Calculated properties

Crystal, Symmetry, System, Method, Remark, Result, observed
Ga3As2Sb, Cc, "(010) surface plane, 3.6 Å slab", BLYP, -, calculated band gap 1.5 eV, -
BN, P-6m2, -, rev-vdW-DF2, -, volume 9 Å³ per atom, BN (F-43m): volume 5.91 Å³/atom (diffraction)
SiH, P-3m1, -, r2SCAN+D3(BJ), -, calculated band gap 2.3 eV, -
α-Si3N4, -, "Se_N (site 3 of 4), on 1 of 16 sublattice sites", PBEsol, -, lattice constant a 7.889 Å; lattice constant c 5.745 Å; mean distance from the doped site to its 3 nearest neighbours 2.322 Å; change in volume per atom 3.985 %, -
PbB2C2, I4/mcm, -, optB88-vdW, -, formation energy 0.3 eV per atom, -
gamma AlTi, -, -, MACE-MPA-0 (machine-learned potential), -, volume 16 Å³ per atom, -
InNaO2, R-3m, "(10-10) surface plane, 5.7 Å slab", WC, -, electron affinity 5.1 eV, -
WMgSrBaO6, F-43m, -, PET-MAD-S 1.6 (machine-learned potential), -, volume 13 Å³ per atom, -
Ga2Al3P3As2, R3m, "(11-20) surface, 4.0 Å film", PET-MAD-S 1.6 (machine-learned potential), -, surface energy 0.7 J/m², -
Hf2SrBaO6, Cmmm, "O_i⁰, supercell of 30 atoms", BLYP, -, net spin moment of the cell 2 μB; largest spin moment on one atom 1.091 μB, -
CrI2Cl, -, sheet, WC, doubtful: it includes the strain energy of another functional's geometry, energy of mixing from CrCl3 and CrI3 as such sheets 18.27 meV/atom, -
Pt4PdSr, P-6m2, -, PBE, -, volume 19 Å³ per atom, -
HfSiO4, Cmmm, "Cl_O (next to 2 Si), 12.5% Cl substitution", PBE, -, lattice constant a 6.268 Å; lattice constant c 2.951 Å; change in volume per atom 12.94 %, -
Al6P3SbAs2, C2, -, PBE, -, bulk modulus 70 GPa, -
ZrHf2CN2, I4mm, "(110) surface plane, 6.8 Å slab", SevenNet-0 (machine-learned potential), -, surface energy 1.4 J/m², -
SnSSe, P3m1, "sheet, 5 layers", optB88-vdW, doubtful, electron affinity 5.9 eV, -